When neutral Vac_Se in Cd2ZnS2Se (I-4m2) (30-atom cell, from the pure elements) is calculated with PET-OMat-S (machine-learned potential), the formation energy is 2.50 eV.
When the (11-20) surface of NaInF4 (R-3m) (7.8 Å film) is calculated with LDA (remark: doubtful: it includes the strain energy of another functional's geometry), the γ_surf is 0.47 J/m².
When ordered PtGe0.25Si0.75 (Pm) is calculated with PET-MAD-S 1.6 (machine-learned potential), the formation energy per atom is -0.63 eV/atom.
We ran GGA-PBE on an ultrathin sheet of HfSTe (remark: doubtful) and found that its ionisation energy is 4.73 eV.
When hexagonal InGaO3 is calculated with GGA-PBEsol, the lattice constant a is 3.329 Å, the c is 12.06 Å, the theoretical density is 6.672 g/cm^3, the mean nearest-neighbour distance is 1.992 Å and the shortest interatomic distance d_min is 1.922 Å. When it is measured, a = 3.31, c = 12.039 Å (database record of J. Inorg. Nucl. Chem. 30).
When MgCdZn6O8 (Cm) is calculated with GGA-PBEsol, the average distance from Mg to its 4 nearest neighbors is 1.977 Å and the average distance from Cd to its 4 nearest neighbors is 2.159 Å.
We ran LDA+U on a (001) slab of TiO2-II (Pbcn) (9.8 Å film) (remark: doubtful: it includes the strain energy of another functional's geometry) and found that its γ_surf is 1.61 J/m². In the lab, TiO2 (rutile, P42/mnm) shows a mean surface energy of 2.2 J/m² (calorimetry).
We ran r²SCAN on Al_Ge in CaHgGeSe3 (P-6) (1 in 6) and found that its substitution energy E_sub is -1.49 eV.
We ran GGA-PBE on Ga_Si in Heusler Co2FeSi (1 in 8) (remark: doubtful) and found that its density of states N(E) averaged over approximately E_F ± 0.4 eV is 0.663 states/eV per atom and its spin polarisation of the electronic states near the Fermi level is -40.23 %.
We ran GGA-PBEsol on neutral Ge_Ti (site 1 of 3) in ordered TiGe0.5Si1.5 (C222) (24-atom cell) and found that its mean radial shift ⟨Δr⟩ of the defect's first neighbours (negative if inward) is 0.097 Å and its maximum atomic displacement in the host lattice is 0.131 Å.
When the (001) surface of WAl12 (Im-3) (3.8 Å film) is calculated with GGA-PBEsol, the WF is 4.22 eV.
When In2Al5AsSb6 (Cm) is calculated with GGA-PBEsol, the average distance from Sb to its 4 nearest neighbors is 2.708 Å.
When a (001) slab of SrSi2 (P4132) (9.7 Å film) is calculated with LDA (remark: doubtful: it includes the strain energy of another functional's geometry), the γ_surf is 1.04 J/m².
We ran r2SCAN+rVV10 on an ultrathin sheet of SnSb2Te4 (R-3m) (1 layer) and found that its theoretical band-gap energy is 0.77 eV.
When Ga substituting for Al in Al3V3N8 (R3) (1 in 6) is calculated with SevenNet-l3i5 (machine-learned potential), the substitution energy E_sub is 2.06 eV.
When ordered Al0.25In0.75N (P-43m) is calculated with GGA-PBEsol, the volume is 14.1 Å³ per atom.
We ran GGA-PBEsol on neutral H_i in w-BN (36-atom cell) and found that its total spin moment per cell is 1 Bohr magnetons and its highest spin magnetic moment among all atomic sites is 0.338 Bohr magnetons.
When the (110) surface of diamond-cubic Ge (Fd-3m) (4.0 Å film, hydrogen-capped) is calculated with PET-OMat-S (machine-learned potential), the surface formation energy with respect to the bulk and H2 molecules is 0.239 J/m².
We ran GGA-PBE on Sb substituting for Rh in RhO2 (P42/mnm) (1 in 8) and found that its density of states N(E) averaged over approximately E_F ± 0.4 eV is 0.520 states/eV per atom.
We ran r²SCAN on a (110) slab of zinc-blende SiC (6.2 Å film, hydrogen-capped) and found that its ionisation energy is 5.36 eV.
We ran GGA-PBE on Cs3V2CrF12 (Amm2) (remark: doubtful: it includes the strain energy of another functional's geometry) and found that its CsVF4–CsCrF4 mixing energy (P-62m endmembers as reference) is 0.036 meV/atom.
We ran GGA-PBEsol on neutral Vac_As in Ga2AlP2As (P3m1) (24-atom cell) (remark: doubtful: the moment doesn't fit the electron count, so bands are partly filled on this k-mesh) and found that its total spin moment per cell is 0.850 Bohr magnetons and its highest spin magnetic moment among all atomic sites is 0.064 Bohr magnetons.
We ran SevenNet-l3i5 (machine-learned potential) on neutral Vac_O (next to 4 Zn) in ordered Mg0.5Zn0.5O (P3m1) (32-atom cell, from the pure elements) and found that its formation energy is 4.17 eV.
We ran PBE+D3(BJ) on a neutral Sn vacancy in GeSi2C2Sn (P3m1) (24-atom cell, from the pure elements) (remark: doubtful: it includes the strain energy of another functional's geometry) and found that its formation energy is 3.40 eV.